DFT results

Calculations on GaFeCo$_2$ (Fm$\bar{3}$m) (compare: elements) with DFT (PBEsol) yield a V$_{PBEsol}$ of 11.19 A^3/atom, a PBEsol formation enthalpy ΔH$_f$ at 0 K of -0.231 eV atom⁻¹ and a largest magnetic moment on any atom in GGA-PBEsol of 2.73 Bohr magnetons. Experimentally, it has a volume of 11.80 Å³/atom (diffraction) and a formation enthalpy of -103.2 kJ/mol (powder, 298 K, high-temperature direct synthesis calorimetry).
With DFT (PBEsol), we obtain for Pt$_2$Sr (Fd$\bar{3}$m) (compare: elements) a V$_{PBEsol}$ of 19.43 A^3/atom and a PBEsol formation enthalpy ΔH$_f$ at 0 K of -0.842 eV atom⁻¹.
With DFT (PBEsol), we obtain for V$_5$Ge$_3$ (I4/mcm) (compare: elements) a V$_{PBEsol}$ of 13.38 A^3/atom, a PBEsol formation enthalpy ΔH$_f$ at 0 K of -0.436 eV atom⁻¹ and a largest magnetic moment on any atom in GGA-PBEsol of 0.00 Bohr magnetons. Experiment gives it a formation enthalpy of -331.8 kJ/mol (tetragonal, 298 K). Experiment gives V5Ge3 (P63/mcm) a volume of 14.23 Å³/atom (diffraction).
With DFT (PBEsol), we obtain for PtLaGe (I4$_1$md) (compare: elements) a V$_{PBEsol}$ of 22.42 A^3/atom and a PBEsol formation enthalpy ΔH$_f$ at 0 K of -1.089 eV atom⁻¹.